DFT results

HSE06 hybrid DFT predicts that In<sub>4</sub>CuNi (space group P4/mmm, no. 123) has a DOS within ~0.2 eV of E<sub>F</sub> of 0.282 states/eV per atom. AM05 gives Zn<sub>4</sub>S<sub>2</sub>SeTe (space group P4mm, no. 99) a heat of formation of -0.31 eV/atom. MACE-MPA-0 (machine-learned potential) gives half-Heusler CoVSb (at p = 2.5 GPa) (remark: without LO-TO splitting) a top zone-centre optical mode of 223 cm^-1. AM05 gives InCuPdTi (space group F-43m, no. 216) a DOS within ~0.2 eV of E<sub>F</sub> of 0.500 states/eV per atom and a Fermi-surface average of v<sub>F</sub> of 3.256 10⁵ m/s. HSE06 hybrid DFT gives Ga<sub>2</sub>Cu<sub>2</sub>O<sub>5</sub> (space group R3m, no. 160) (remark: doubtful: it includes the strain energy of another functional's geometry) a heat of formation of -1.13 eV/atom. HSE06 hybrid DFT predicts that ordered InP<sub>0.75</sub>As<sub>0.25</sub> (space group Pmm2, no. 25) has a heat of formation of -0.33 eV/atom. PET-OMat-S (machine-learned potential) predicts that Ti2PtSi2 (space group Immm) has an arithmetic mean of the Voigt and Reuss shear moduli of 80.96 GPa, a Young's modulus (Voigt–Reuss–Hill average) of 208.4 GPa, a polycrystalline Poisson's ratio ν (Hill average) of 0.287, a longitudinal sound velocity v<sub>l</sub> (polycrystalline) of 5.965 km s⁻¹, an aggregate shear-wave velocity V<sub>S</sub> of 3.258 km s⁻¹ and a Debye temperature from elastic constants of 437.6 K. HSE06 hybrid DFT predicts that ZnMg<sub>3</sub>SeTe<sub>3</sub> (space group Pm, no. 6) has a theoretical E<sub>gap</sub> of 2.36 eV. HSE06 hybrid DFT gives In<sub>4</sub>ZnCdO<sub>8</sub> (space group R3m, no. 160) (ε<sub>biax</sub> = +1.6% in the (0001) plane) a lattice strain perpendicular to the (0001) planes of -1.472 %. MS2 gives HfZn<sub>2</sub>O<sub>4</sub> (space group Cmmm, no. 65) a theoretical smallest direct gap of 2.557 eV. r2SCAN meta-GGA gives AlGaSb2O8 (space group P2) a static relative permittivity of 11.5. r2SCAN+D3(BJ) gives ZnCdMg<sub>2</sub>O<sub>4</sub> (space group I-42m, no. 121) (+2.4% (001) biaxial strain, out-of-plane dimension fixed) a wavenumber of the lowest-lying optical phonon at the Brillouin zone centre (negative if imaginary) of 127.2 cm^-1, an average high-frequency dielectric constant of 3.732 and a directionally averaged long-wavelength refractive index of 1.932. r2SCAN meta-GGA gives ordered Ba<sub>0.5</sub>Sr<sub>0.5</sub>In (space group P4/mmm, no. 123) a volume of 36.1 Å³/atom. HSE03+SOC predicts that ZnAg<sub>3</sub>CuHf (space group R3m, no. 160) has a DOS within ~0.2 eV of E<sub>F</sub> of 0.211 states/eV per atom. DFT (PBEsol) predicts that ZrCo2P2 (space group P-3m1) has a room-temperature resistivity of 35.0 μΩ cm. GW (G0W0@PBE) predicts that HBr phase III (space group Cmc21) has a theoretical E<sub>gap</sub> of 7.50 eV. r2SCAN+D4 predicts that ZnMgSSe (space group P-4m2, no. 115) (ε<sub>biax</sub> = +2% in the (001) plane) has a theoretical E<sub>gap</sub> of 2.67 eV. HSE06 hybrid DFT gives δ-Ni<sub>3</sub>Nb (+2% axial strain in the [010] direction) a theoretical E<sub>gap</sub> of 0.00 eV. When Bi2Se3 (rhombohedral alpha, R-3m) is measured, the highest zone-centre phonon is 172 cm⁻¹ (single crystal, Raman spectroscopy). DFT (PBEsol) predicts that Bi<sub>2</sub>Se<sub>3</sub> (space group R-3c, no. 167) (remark: without LO-TO splitting) has a top zone-centre optical mode of 171 cm^-1. r2SCAN meta-GGA predicts that Al<sub>2</sub>Mg<sub>3</sub>O<sub>6</sub> (space group R3m, no. 160) (cell parameters taken from Mg<sub>3</sub>Ga<sub>2</sub>O<sub>6</sub>) has an average nearest-neighbor distance of 1.950 Å and a d<sub>avg</sub> (Al site to first-shell neighbours) of 1.980 Å. PET-OMat-S (machine-learned potential) predicts that orthorhombic CdP<sub>2</sub> (ε<sub>biax</sub> = -2.4% in the (001) plane) has a wavenumber of the lowest-lying optical phonon at the Brillouin zone centre (negative if imaginary) of 54.95 cm^-1. optB88-vdW predicts that AlAu (space group P2<sub>1</sub>3, no. 198) (cell parameters taken from PtAl) has a DOS within ~0.2 eV of E<sub>F</sub> of 0.182 states/eV per atom. r2SCAN meta-GGA predicts that Ba3Zr2PbO9 (space group P-3m1) (-1.5% biaxial strain in the (0001) plane) has a lattice strain perpendicular to the (0001) planes of 1.158 %. PET-OMAD-S (machine-learned potential) predicts that In2SnTe3S2 (space group P1) has a K<sub>0</sub> of 17 GPa.